Computed values

SSc2 (No. 129), (100) biaxial strain, ε = +1.5% by HISS -> electronic DOS in a window of about ±0.2 eV centered on the Fermi energy 0.530 states/eV per atom, strain energy E_s 4.299 meV atom⁻¹, direction-averaged in-plane stress σ_ip (positive for tension) 2.246 GPa
AsCuIn2Se2 (No. 119), (001) biaxial strain, ε = +3% by HSE06 -> calculated bandgap 0.27 eV
CSb2Sc2Y2 (No. 139) by WC -> electronic DOS in a window of about ±0.2 eV centered on the Fermi energy 0.938 states/eV per atom
BaPb3Se6Sr2 (No. 12) by HSE06 -> maximum zone-centre vibrational frequency of the computational cell 147.3 cm-1
C2Nb3P2Zr (No. 156) by PET-MAD-S 1.6 (machine-learned potential) -> ΔE_f -1.01 eV atom⁻¹
Au2BiCa2Sb (No. 115) by WC -> electronic DOS in a window of about ±0.4 eV centered on the Fermi energy 0.117 states/eV per atom, E_mix (ref. AuCaBi and AuCaSb, both F-43m) 2.401 meV atom⁻¹
As2Co4GeSiY2 (No. 38) by r2SCAN+rVV10 -> volume per atom 15.2 Å³ per atom
CaIn3 (Pm-3m) by LDA -> calculated bandgap 0.00 eV
Hf2ZrRh6Ga3 (Immm) by PBEsol -> aggregate compressional wave velocity V_P 5.179 km s⁻¹, v_t (polycrystal) 2.614 km s⁻¹, Debye temperature from elastic constants 352.7 K
Si (C2/m), at 2 GPa by EV93 -> calculated bandgap 0.54 eV [experimental value: Si (phase not stated) at ambient pressure: band gap 1.12 eV (indirect, intrinsic)]
Mg3SeTe3Zn (No. 8), (100) biaxial strain, ε = +1.5% by HSE06 -> calculated direct band gap 2.468 eV, strain energy E_s 3.271 meV atom⁻¹, direction-averaged in-plane stress σ_ip (positive for tension) 1.121 GPa
CoNiSi2Zr (No. 119), uniaxial strain ε = +1% along [001] by OFR2 -> calculated bandgap 0.00 eV
LiPtTlZr (No. 216) by r2SCAN -> volume per atom 17.6 Å³ per atom
S3Se5Sn3Ti (No. 156) by rVV10 (remark: without LO-TO splitting) -> highest phonon wavenumber at q = 0 (without LO–TO splitting) 305 cm-1
Ca3OSi (No. 74), uniaxial strain ε = -1.2% along [010] by r2SCAN -> longest Ca–X distance (X = first-shell neighbor) 2.361 angstrom, average Poisson strain 0.218 %
H2InF5 (P1) by LDA -> conduction-band effective mass 0.62 m0
CdS5Zn4 (No. 160) by r2SCAN -> ΔE_f -0.94 eV atom⁻¹
Ba2YAg5S6 (C2/m), +1% biaxial strain in the (010) plane by HSE06 -> calculated bandgap 2.07 eV
cinnabar (mercuric sulfide), (0001) biaxial strain, ε = +2% by r2SCAN+D3(BJ) (remark: doubtful: two programs disagree under rev-vdW-DF2) -> lattice constant a 4.268 angstrom [experimental value: unstrained HgS (cinnabar, P3121): a = 4.149, c = 9.495 Å (298 K, X-ray diffraction)]
CuNaS (No. 194) by HSE06 -> calculated direct band gap 1.474 eV, m_h* (harmonic average over directions) 0.346 m0, G_H 25.95 GPa, Young's modulus E in the Hill approximation 66.01 GPa, elastic modulus C11 134.7 GPa, elastic modulus C12 61.49 GPa
NbPt2 (No. 71) by GAM -> volume per atom 16.1 Å³ per atom [experimental value: volume 15.60 Å³/atom (diffraction)]
SrZn2O3 (Immm) by MACE-MPA-0 (machine-learned potential) -> volume per atom 12.9 Å³ per atom
Mg3CdO4 (Cmmm), at 5 GPa by r2SCAN -> calculated direct band gap 3.485 eV
AgAuCs2S4Ti (No. 21), at 0.5 gigapascals by PBEsol -> volume per atom 26.0 Å³ per atom